DFT results

With RPBE, we obtain for Sc3ZrO [#8] (compare: mixture) a volume calculated with the RPBE functional of 19.79 Å³/atom, an energy of formation E_f at the RPBE level of -1.076 eV per atom and a maximum local magnetic moment (RPBE) of 0.00 Bohr magnetons.
With r2SCAN's bands fitted to HSE06's (with spin-orbit coupling), we obtain for Zn4(P2S6)3 [#12] a band gap used in the calculation (HSE06 with spin-orbit coupling) of 2.77 eV.
Calculations on MgZrN2 [I41/amd] with DFT-HSE06 yield an a-axis lattice thermal conductivity at 300 K (BTE, HSE06) of 13.56 W m-1 K-1, a lattice thermal conductivity along the b axis at 300 K from the Boltzmann transport equation with HSE06 of 13.56 W m-1 K-1, a BTE-predicted c-direction phonon thermal conductivity κ_ph at 300 K in HSE06 of 11.03 W m-1 K-1, a κ-weighted median phonon MFP (HSE06, BTE, 300 K) of 107.1 nm, an average lattice thermal conductivity without isotope scattering at 300 K from the Boltzmann transport equation using HSE06 of 12.99 W m-1 K-1 and a relative weight of the four-phonon channel in the scattering of phonons that carry heat, from HSE06-based Boltzmann transport at 300 K of 10.0 %.
With HSEsol, we obtain for LiNbO3-type magnesium metastannate an enthalpy of formation of -2.23 eV per atom.
With ensemble Monte Carlo (on r2SCAN's valleys corrected by HSE06, with an input set by hand), we obtain for CdSiN2 [#33] (bands: hse06, direction: fastest, kelvin: 300, field: 100, length: 50, height: 1.46) (remark: with an input chosen by hand) an electron drift velocity v_d at E = 100 kV/cm of 1.48 10⁷ cm/s, an average carrier energy for electrons under a 100 kV/cm applied field of 0.075 eV, an average electron transit velocity for the first 50 nm traveled in a 100 kV/cm field of 1.37 10⁷ cm/s and a longitudinal electron mobility (∥ E, Monte Carlo) of 350 cm²/(V s).
With r2SCAN+rVV10, we obtain for NaInSnO4 [#26] an incompressibility of 129 GPa.
Calculations on kyawthuite (bismuth antimonate) with DFT-HSE06 yield a calculated minimum vertical gap between the valence and conduction bands of 4.41 eV and a calculated E_g^SOC of 4.10 eV.
With DFT-r2SCAN, we obtain for AuGaSn [#129] a modulus of rigidity (G) of 13 GPa and a Young's modulus of elasticity of 36 GPa.
Calculations on SmCu2Si2 [#139] with r2SCAN with the coupling to phonons yield a r2SCAN electronic specific heat coefficient γ, including any spin-orbit correction of 3.35 mJ/(mol K²).
With r2SCAN+rVV10, we obtain for the (103) MgGa2PbAs4 surface [#121] a VBM depth below vacuum of 4.96 eV.
With r2SCAN+U, with HSE06's ε∞, we obtain for ZrV3O9 [C2/c] a highest optical phonon frequency for q → 0 including the nonanalytic term of 1018 cm^-1.
With DFT-r2SCAN, we obtain for Ti2TaTl [#225] an incompressibility of 121 GPa.
With DFT-HSE06, we obtain for Ca2La2MgTi3O12 [P1] an enthalpy of formation of -3.32 eV per atom.
With Boltzmann equation in r2SCAN+U, with Ni's mass set to 24.3, we obtain for Mg3NiO4 [#221] (temperature: 300, mass of: Ni, mass: 24.3) a r2SCAN+U BTE mode-averaged phonon linewidth normalized by frequency at 300 K with mass substitution on one element of 0.60 %, a κ_C/(κ_P + κ_C) at T = 300 K (phonon BTE, r2SCAN+U, mass substitution on one element) of 2.00 %, a 4ph share of the total scattering rate of heat-carrying phonons at 300 K (r2SCAN+U phonon BTE, mass substitution on one element) of 9.0 % and a mean free path above which phonons carry half of the heat at 300 K (Boltzmann transport equation, r²SCAN+U, altered mass for one element) of 70.6 nm.
With DFT-PBEsol, we obtain for the (111) Nb4CrSi3 surface [#140] (spin-unpolarized) a γ_surf of 2.62 J/m2.
With DFT-r2SCAN, we obtain for Lu5Pb3 [P63/mcm] a volume of 27.0 Å³/atom.
With r2SCAN+rVV10, we obtain for SiTe [Cmc21] an enthalpy of formation of -0.02 eV per atom.
Calculations on Sr2TeBr2 [#164] (temperature: 300) with DFT-HSE06 yield a κ_ph at 300 K along the most thermally conductive direction, from the BTE at the HSE06 level of 3.09 W m-1 K-1, an average lattice thermal conductivity without isotope scattering at 300 K from the Boltzmann transport equation using HSE06 of 2.20 W m-1 K-1, a relative weight of the four-phonon channel in the scattering of phonons that carry heat, from HSE06-based Boltzmann transport at 300 K of 13.0 %, a κ-weighted median phonon MFP (HSE06, BTE, 300 K) of 25.4 nm, an a-axis lattice thermal conductivity at 300 K (BTE, HSE06) of 3.09 W m-1 K-1 and a lattice thermal conductivity along the b axis at 300 K from the Boltzmann transport equation with HSE06 of 3.09 W m-1 K-1.
Calculations on BaSi6N8 [#44] with DFT-r2SCAN yield a modulus of rigidity (G) of 115 GPa and a Young's modulus of elasticity of 282 GPa.
Calculations on rhombohedral aluminium carbide [#166] with PBE0 yield a calculated minimum vertical gap between the valence and conduction bands of 3.59 eV, a ρ_calc of 2.99 g/cc and a ΔE vs. competing phases of -192 meV per atom. Experiment gives it a density of 2.99 g/cm³ (theoretical density).
Calculations on Gd3CuO6 [#38] with HSE06, on the structure from r2SCAN+U, of the electrons alone, at long wavelengths yield a refraction index of 2.122 and an optical birefringence of 0.277.
With DFT-r2SCAN, we obtain for BaIn2 [Imma] an incompressibility of 35 GPa.
Calculations on ordered Al2CSe0.5S0.5 [#156] with DFT-r2SCAN yield a modulus of rigidity (G) of 27 GPa and a Young's modulus of elasticity of 66 GPa.
Calculations on Ca2YAu3 [#65] with r2SCAN+rVV10 yield a ρ_calc of 9.20 g/cc, a ΔE vs. competing phases of 22 meV per atom, an atomisation energy per atom of 4.20 eV per atom and an electronic DOS g(E_F) of 0.57 per eV per atom.
With phonons alone in r2SCAN, at 300 K, we obtain for famatinite-type Cu3AsSe4 an electron MFP at 300 K from r²SCAN of 7.9 nm.
Calculations on Ti4CN3 [#221] with linear response in PBEsol yield an electron-phonon coupling strength of 0.52.
With r2SCAN+rVV10, we obtain for Bi2CuO4 (copper bismuthate) [#130] a net magnetic moment μ of 0.00 μB per atom.
Calculations on Cr23C6 [#225] with DFT-r2SCAN yield a volume of 10.6 Å³/atom. As measured, Cr23C6 (Fm-3m) has a volume of 10.41 Å³/atom (diffraction).
With r2SCAN, from the optical spectrum, we obtain for Cr3TiN4 [#221] a Drude plasma energy ħω_p of 4.39 eV.
With r2SCAN+U, we obtain for VP2O6 [C2/c] an incompressibility of 89 GPa.
Calculations on the (203) Dy3TlS surface [#62] with r2SCAN+rVV10 yield a vacuum work function of 3.35 eV.
With Boltzmann equation in the hybrid HSE06, we obtain for NdGaO3 (NGO) [#62] a proportion of lattice thermal conductivity due to interband phonon tunnelling at 300 K (Boltzmann transport, HSE06) of 8.72 %, a lattice thermal conductivity anisotropy ratio κ_max/κ_min at 300 K (BTE, HSE06) of 1.32, a phonon thermal conductivity κ_ph in the direction where it is lowest, from the Boltzmann equation with HSE06 at 300 K of 5.21 W m-1 K-1, a HSE06 mean relative line width of the phonon modes at 300 K from the Peierls-Boltzmann equation of 2.56 % and an orientation-averaged phonon thermal conductivity at 300 K calculated with the HSE06 hybrid functional of 6.29 W m-1 K-1. When it is measured, the thermal conductivity is 6.8 W/(m K) (295 K, dc heated bar).